Computed values

compound	symmetry	case	theory	remark	result	experimental value
Mg<sub>2</sub>CdZn<sub>2</sub>Se<sub>5</sub>	Imm2	-	HSE06 hybrid DFT	-	calculated lowest direct bandgap 2.514 eV	-
Pd<sub>3</sub>Cd	Pm-3m	-	mTASK	doubtful	Fermi-surface average of v<sub>F</sub> 3.641 10⁵ m/s	-
TaZr3C2N2	P-6m2	-	PBEsol+SOC	-	DOS within ~0.2 eV of E<sub>F</sub> 0.369 states/eV per atom	-
Zn<sub>3</sub>Hg<sub>3</sub>Se<sub>2</sub>S<sub>4</sub>	Cm	-	Stillinger-Weber (force field)	-	bulk modulus B 73 GPa	-
SrLaAgSe<sub>3</sub>	C2/m	-	r²SCAN+D3(BJ)	-	relative permittivity ε<sub>r</sub> (electronic contribution, averaged over directions) 6.635; mean long-wavelength refractive index 2.576	-
HfNb2WO10	P4mm	-	HSE06 hybrid DFT	without LO-TO splitting	highest optical phonon frequency at Γ 1028 cm-1	-
SnHgS<sub>2</sub>	P3m1	-	HSE06 hybrid DFT	doubtful: it relaxed to a cell whose proportions differ from the given one's by over 8%	formation energy -0.30 eV atom⁻¹	-
gamma-MgH<sub>2</sub>	Pbcn	input symmetry: Pca21, No. 29	DFT-LDA	-	V/N 9.5 Å³ per atom	MgH2 (P42/mnm): volume = 10.27 Å³/atom (diffraction)
VCo	Pm-3m	-	HISS	-	V/N 12.6 Å³ per atom	-
TiW2C2	Immm	-	HSEsol+SOC	-	DOS within ~0.2 eV of E<sub>F</sub> 0.325 states/eV per atom	-
Cr<sub>2</sub>Ni<sub>3</sub>Pt<sub>3</sub>	Fmmm	-	r2SCAN meta-GGA	-	V/N 13.1 Å³ per atom	-
NbCu	Pmmn	-	r2SCAN meta-GGA	-	DOS within ~0.2 eV of E<sub>F</sub> 0.534 states/eV per atom; Fermi-surface average of v<sub>F</sub> 4.038 10⁵ m/s; directionally averaged bare plasma frequency 4.324 eV; directionally averaged resistivity–mean free path product 12.41 10⁻¹⁶ Ω m²	-
PtPbSeTe	Pmn2<sub>1</sub>	-	optB88-vdW	-	V/N 27.4 Å³ per atom	-
KNa<sub>3</sub>S<sub>4</sub>O<sub>10</sub>	Pm	-	MACE-MPA-0 (machine-learned potential)	doubtful: it relaxed to a cell whose proportions differ from the given one's by over 8%	formation energy -1.65 eV atom⁻¹	-
MgCN2	R-3m	at 16 GPa	r2SCAN meta-GGA	-	lattice parameter a 3.078 Å; lattice constant c 13.95 Å; calculated density 2.799 g/cm3; ⟨d<sub>NN</sub>⟩ 1.434 Å; d<sub>min</sub>(N–first shell) 1.214 Å; longest N–neighbour distance in the first coordination sphere 1.214 Å	MgCN2 (R-3m) at ambient pressure: a = 3.273, c = 14.128 Å (powder X-ray diffraction)
ZrSi<sub>3</sub>CGe<sub>3</sub>	Pmm2	-	DFT (PBEsol)	without LO-TO splitting	highest optical phonon frequency at Γ 722 cm-1	-
Hf<sub>2</sub>TiS<sub>6</sub>	P-3m1	biaxially strained by +2% in the (0001) plane	rVV10	-	wavenumber of the lowest-lying optical phonon at the Brillouin zone centre (negative if imaginary) -103.3 cm-1	-
Hf<sub>2</sub>TiRu<sub>3</sub>Fe<sub>3</sub>Sn<sub>3</sub>	Imm2	at the lattice parameters of Hf<sub>2</sub>TiRu<sub>3</sub>Fe<sub>3</sub>Ge<sub>3</sub>	r2SCAN meta-GGA	-	calculated lowest direct bandgap 0.283 eV	-
fluorite-type SrCl<sub>2</sub>	Fm-3m	uniaxial strain ε = -0.8% along [110]	rev-vdW-DF2	-	ΔE vs. the undeformed cell 0.191 meV atom⁻¹; uniaxial tensile stress (negative in compression) -0.259 GPa	-
ZrMoSeTe<sub>3</sub>	P3m1	-	r²SCAN+rVV10	-	formation energy -0.71 eV atom⁻¹	-
VMnAl<sub>2</sub>	F-43m	-	HISS	doubtful	hole conductivity effective mass (directional harmonic mean) 0.374 mₑ	-
Si5C3	Amm2	at 4 GPa	DFT (PBEsol)	-	lattice parameter a 2.762 Å; length of lattice vector b 6.487 Å; lattice constant c 10.52 Å; calculated density 3.108 g/cm3; ⟨d<sub>NN</sub>⟩ 1.819 Å; d<sub>min</sub>(Si–first shell) 1.842 Å	-
MgCdZr<sub>2</sub>Zn<sub>2</sub>	Imma	-	r2SCAN meta-GGA	-	calculated density 6.442 g/cm3; ⟨d<sub>NN</sub>⟩ 2.854 Å; lattice parameter a 4.381 Å; length of lattice vector b 4.404 Å; lattice constant c 24.04 Å; average nearest-neighbor distance around Mg (CN = 12) 3.014 Å	-
SrMg<sub>7</sub>O<sub>8</sub>	P3m1	-	HSE06 hybrid DFT	-	electron effective mass 0.36 mₑ	-